Crystal  Space group  System  Theory  Remark  Result  measured
HfO6SrTi2  P4/mmm  -  PBEsol  -  DOS near E_F (about ±0.2 eV) 0.452 states/eV per atom  -
Mg2O3Zn  P-3m1  +1.6% uniaxial strain along [1-100], other dimensions held  r2SCAN  -  mean nearest-neighbor separation 2.108 Å; shortest Zn–neighbor distance in the first coordination shell 2.141 Å; d_max from Zn to its first coordination shell 2.160 Å  -
Al3Pt  C2/m  -  PET-OMat-S (machine-learned potential)  -  volume per atom 15.6 Å³ per atom  -
CN2Ta3  Amm2  +0.8% uniaxial strain along [100]  PBEsol  -  d_max from Ta to its first coordination shell 2.180 Å; average Poisson strain -0.161 %  -
CdZn2O3  P63mc  +2.4% uniaxial strain along [0001]  optB88-vdW  without LO-TO splitting  highest Γ-point phonon frequency 576 cm^-1  -
SiGe  P-6m2  -1.5% biaxial strain in the (10-10) plane  r2SCAN  -  volume per atom 20.8 Å³ per atom  -
ordered AuGaSe0.5Te1.5  Fmm2  -  PBE  -  volume per atom 43.4 Å³ per atom  -
zirconium(IV) sulfide (ZrS2)  -  two-dimensional (2D) nanosheet  LDA  -  unit-cell edge length a 3.601 Å; mean nearest-neighbor separation 2.528 Å; thickness d from the bottommost to the topmost atom 2.878 Å  -
N8Si3Ti3  R3  -  PET-OMat-S (machine-learned potential)  -  min. optical phonon freq. at Γ (imag. as negative) 122.0 cm^-1  -
orthorhombic tridymite (silicon dioxide)  C222_1  -2.4% biaxial strain in the (001) plane  HSE06@PBE  -  computed direct band gap 7.460 eV  unstrained SiO2 (P42/mnm): optical gap 8.75 eV (single crystal, 290 K, optical absorption threshold)
O6PbSnTi2  P4/mmm  -  WC  doubtful  electron band mass 0.63 m₀  -
cubic boron arsenide  -  -0.8% biaxial strain in the (001) plane  PBE  -  ρ_calc 5.149 g/cm³; mean nearest-neighbor separation 2.079 Å; shortest B–neighbor distance in the first coordination shell 2.079 Å; d_max from B to its first coordination shell 2.079 Å; out-of-plane strain normal to (001) 0.387 %  unstrained BAs (F-43m): density 5.22 g/cm³
NbO2PTa2  Pm  -  r2SCAN  -  computed VBM–CBM gap 0.00 eV  -
rock-salt GaAs  Fm-3m  -  PBE  -  formation energy -0.04 eV per atom  GaAs (cubic, F-43m): formation enthalpy -72 kJ/mol
AsB3PSb  P3m1  -  PBE  -  min. optical phonon freq. at Γ (imag. as negative) 104.6 cm^-1  -
L12 Pt3Zn  Pm-3m  -  PBE  doubtful  mean Fermi speed 3.846 10⁵ m/s  -
Se4SnV  P-3m1  +1% uniaxial strain along [11-20]  PBE+D3(BJ)  -  net magnetic moment μ 0.19 μ_B/atom  -
MgO3Zn2  C2/m  +0.75% biaxial strain in the (001) plane  PBEsol  -  unit-cell edge length a 15.74 Å; unit-cell edge length b 3.034 Å; c-axis lattice parameter 5.188 Å; ρ_calc 5.784 g/cm³; mean nearest-neighbor separation 2.124 Å; shortest O–neighbor distance in the first coordination shell 2.115 Å  -
AsClMg2  R3m  -  PBE  -  formation energy -0.82 eV per atom  -
Ba3O9SnTi2  Cmmm  +1.2% uniaxial strain along [100]  optB88-vdW  -  computed VBM–CBM gap 2.25 eV  -
ordered InSe0.625S0.375  P3m1  -  PBE+D3(BJ)  doubtful  ρ_calc 5.201 g/cm³  -
S4SnZr  -  two-dimensional (2D) nanosheet, +3% uniaxial strain in its plane, at right angles to a shortest lattice vector, other dimensions held  PBEsol  -  ionization potential 6.51 eV  -
InSbTe3  -  two-dimensional (2D) nanosheet, on the lattice of BiSbTe3  PBEsol  -  computed direct band gap 1.011 eV  -
Al2HgS4  P-42m  -  PBEsol  doubtful: it includes the strain energy of another functional's geometry  formation energy -0.83 eV per atom  -